compound & symmetry & system & theory & remark & result & experimental value \\
\hline
hexagonal FeSe & P6$_{3}$/mmc, hexagonal & - & rev-vdW-DF2 & - & Drude plasma energy (along c) 5.552 eV; resistivity times mean free path, ρλ (mean over directions) 8.830 10⁻¹⁶ Ω m²; resistivity times mean free path, ρλ (in the basal plane) 10.20 10⁻¹⁶ Ω m²; resistivity times mean free path, ρλ (along c) 6.960 10⁻¹⁶ Ω m² & FeSe (P4/nmm): plasma energy = 1.36 eV (roughly, in the basal plane, from two Drude terms together, at 8 and 300 K, by infrared and optical reflectance, on a film) \\
AlB2-type CrB$_{2}$ & - & 8 GPa & DFT-PBE & - & Drude plasma energy (along c) 6.238 eV; resistivity times mean free path, ρλ (mean over directions) 6.847 10⁻¹⁶ Ω m²; resistivity times mean free path, ρλ (in the basal plane) 7.581 10⁻¹⁶ Ω m²; resistivity times mean free path, ρλ (along c) 5.737 10⁻¹⁶ Ω m² & - \\
Co2CuAl & P-6m2 & on the lattice of Co2AgAl & DFT-PBE & - & Drude plasma energy (along c) 4.600 eV; resistivity times mean free path, ρλ (mean over directions) 10.47 10⁻¹⁶ Ω m²; resistivity times mean free path, ρλ (in the basal plane) 9.722 10⁻¹⁶ Ω m²; resistivity times mean free path, ρλ (along c) 12.39 10⁻¹⁶ Ω m² & - \\
tetragonal FeCo$_{2}$ & I4/mmm, tetragonal & - & DFT-PBE & - & Drude plasma energy (along c) 5.635 eV; resistivity times mean free path, ρλ (mean over directions) 7.005 10⁻¹⁶ Ω m²; resistivity times mean free path, ρλ (in the basal plane) 5.895 10⁻¹⁶ Ω m²; resistivity times mean free path, ρλ (along c) 11.23 10⁻¹⁶ Ω m² & - \\
hexagonal Nb$_{2}$VCN$_{2}$ & P$\bar{6}$m2, hexagonal & - & DFT-PBEsol & doubtful & Drude plasma energy (along c) 1.712 eV & - \\
trigonal CuAgIrPt & P3m1, trigonal & - & DFT-PBE & doubtful & Drude plasma energy (along c) 4.357 eV & - \\
tetragonal Ni$_{2}$PdCo & I$\bar{4}$m2, tetragonal & using the PtPdNi$_{2}$ cell parameters & DFT-PBEsol & - & Drude plasma energy (along c) 5.478 eV; resistivity times mean free path, ρλ (mean over directions) 6.623 10⁻¹⁶ Ω m²; resistivity times mean free path, ρλ (in the basal plane) 6.215 10⁻¹⁶ Ω m²; resistivity times mean free path, ρλ (along c) 7.626 10⁻¹⁶ Ω m² & - \\
FeCoNi2 & R-3m & - & DFT-PBEsol & - & Drude plasma energy (along c) 5.374 eV; resistivity times mean free path, ρλ (mean over directions) 6.149 10⁻¹⁶ Ω m²; resistivity times mean free path, ρλ (in the basal plane) 5.181 10⁻¹⁶ Ω m²; resistivity times mean free path, ρλ (along c) 9.812 10⁻¹⁶ Ω m² & - \\
tetragonal NiCo$_{2}$Fe & P4/mmm, tetragonal & - & DFT-PBE & - & Drude plasma energy (along c) 6.428 eV; resistivity times mean free path, ρλ (mean over directions) 6.772 10⁻¹⁶ Ω m²; resistivity times mean free path, ρλ (in the basal plane) 7.154 10⁻¹⁶ Ω m²; resistivity times mean free path, ρλ (along c) 6.119 10⁻¹⁶ Ω m² & - \\
MoCo & R-3m & - & DFT-PBE & not the ground state & Drude plasma energy (along c) 6.445 eV; resistivity times mean free path, ρλ (mean over directions) 4.718 10⁻¹⁶ Ω m²; resistivity times mean free path, ρλ (in the basal plane) 4.146 10⁻¹⁶ Ω m²; resistivity times mean free path, ρλ (along c) 6.520 10⁻¹⁶ Ω m² & - \\
CrC2 & P6/mmm & on the lattice of CrB2 & DFT-PBEsol & - & Drude plasma energy (along c) 7.147 eV; resistivity times mean free path, ρλ (mean over directions) 4.850 10⁻¹⁶ Ω m²; resistivity times mean free path, ρλ (in the basal plane) 4.814 10⁻¹⁶ Ω m²; resistivity times mean free path, ρλ (along c) 4.925 10⁻¹⁶ Ω m² & - \\
hexagonal PdCo & P$\bar{6}$m2, hexagonal & - & DFT-PBEsol & - & Drude plasma energy (along c) 5.936 eV; resistivity times mean free path, ρλ (mean over directions) 6.929 10⁻¹⁶ Ω m²; resistivity times mean free path, ρλ (in the basal plane) 6.556 10⁻¹⁶ Ω m²; resistivity times mean free path, ρλ (along c) 7.820 10⁻¹⁶ Ω m² & - \\
hexagonal CuCo & P$\bar{6}$m2, hexagonal & - & DFT-PBE & - & Drude plasma energy (along c) 5.761 eV; resistivity times mean free path, ρλ (mean over directions) 6.620 10⁻¹⁶ Ω m²; resistivity times mean free path, ρλ (in the basal plane) 5.762 10⁻¹⁶ Ω m²; resistivity times mean free path, ρλ (along c) 9.430 10⁻¹⁶ Ω m² & - \\
3R-NbS$_{2}$ & R3m, rhombohedral & - & PBE+D3(BJ) & doubtful & Drude plasma energy (along c) 1.802 eV; resistivity times mean free path, ρλ (along c) 76.15 10⁻¹⁶ Ω m² & - \\
rhombohedral CrTiC & R3m, rhombohedral & using the TiTaC cell parameters & DFT-PBEsol & - & Drude plasma energy (along c) 2.895 eV; resistivity times mean free path, ρλ (mean over directions) 11.39 10⁻¹⁶ Ω m²; resistivity times mean free path, ρλ (in the basal plane) 9.901 10⁻¹⁶ Ω m²; resistivity times mean free path, ρλ (along c) 16.29 10⁻¹⁶ Ω m² & - \\
tetragonal CuCo$_{3}$ & P4/mmm, tetragonal & - & DFT-PBEsol & - & Drude plasma energy (along c) 5.867 eV; resistivity times mean free path, ρλ (mean over directions) 6.228 10⁻¹⁶ Ω m²; resistivity times mean free path, ρλ (in the basal plane) 5.618 10⁻¹⁶ Ω m²; resistivity times mean free path, ρλ (along c) 7.957 10⁻¹⁶ Ω m² & - \\
tetragonal Co$_{2}$RuIr & P4/mmm, tetragonal & using the TaRuCo$_{2}$ cell parameters & DFT-PBE & - & Drude plasma energy (along c) 6.717 eV; resistivity times mean free path, ρλ (mean over directions) 5.016 10⁻¹⁶ Ω m²; resistivity times mean free path, ρλ (in the basal plane) 5.015 10⁻¹⁶ Ω m²; resistivity times mean free path, ρλ (along c) 5.019 10⁻¹⁶ Ω m² & - \\
trigonal CoFe$_{2}$Pd & P3m1, trigonal & - & DFT-PBEsol & - & Drude plasma energy (along c) 4.375 eV; resistivity times mean free path, ρλ (mean over directions) 8.135 10⁻¹⁶ Ω m²; resistivity times mean free path, ρλ (in the basal plane) 6.934 10⁻¹⁶ Ω m²; resistivity times mean free path, ρλ (along c) 12.44 10⁻¹⁶ Ω m² & - \\
trigonal NiCoRu & P3m1, trigonal & - & DFT-PBE & - & Drude plasma energy (along c) 4.599 eV; resistivity times mean free path, ρλ (mean over directions) 5.514 10⁻¹⁶ Ω m²; resistivity times mean free path, ρλ (in the basal plane) 4.580 10⁻¹⁶ Ω m²; resistivity times mean free path, ρλ (along c) 9.315 10⁻¹⁶ Ω m² & - \\
CuAu-type PtNi & - & - & DFT-PBE & - & Drude plasma energy (along c) 6.645 eV; resistivity times mean free path, ρλ (along c) 5.023 10⁻¹⁶ Ω m² & - \\
L10 PtFe & - & 5 GPa & DFT-PBE & - & Drude plasma energy (along c) 6.054 eV; resistivity times mean free path, ρλ (mean over directions) 7.696 10⁻¹⁶ Ω m²; resistivity times mean free path, ρλ (in the basal plane) 6.820 10⁻¹⁶ Ω m²; resistivity times mean free path, ρλ (along c) 10.36 10⁻¹⁶ Ω m² & - \\
PtPdNi2 & I-4m2 & - & DFT-PBEsol & - & Drude plasma energy (along c) 4.877 eV; resistivity times mean free path, ρλ (mean over directions) 6.314 10⁻¹⁶ Ω m²; resistivity times mean free path, ρλ (in the basal plane) 5.859 10⁻¹⁶ Ω m²; resistivity times mean free path, ρλ (along c) 7.472 10⁻¹⁶ Ω m² & - \\
trigonal HfSTe & P3m1, trigonal & - & PBE+D3(BJ) & doubtful & Drude plasma energy (along c) 0.657 eV; resistivity times mean free path, ρλ (along c) 268.2 10⁻¹⁶ Ω m² & - \\
hexagonal NiRu$_{2}$Co & P$\bar{6}$m2, hexagonal & - & DFT-PBE & - & Drude plasma energy (along c) 4.258 eV; resistivity times mean free path, ρλ (mean over directions) 6.289 10⁻¹⁶ Ω m²; resistivity times mean free path, ρλ (in the basal plane) 5.228 10⁻¹⁶ Ω m²; resistivity times mean free path, ρλ (along c) 10.59 10⁻¹⁶ Ω m² & - \\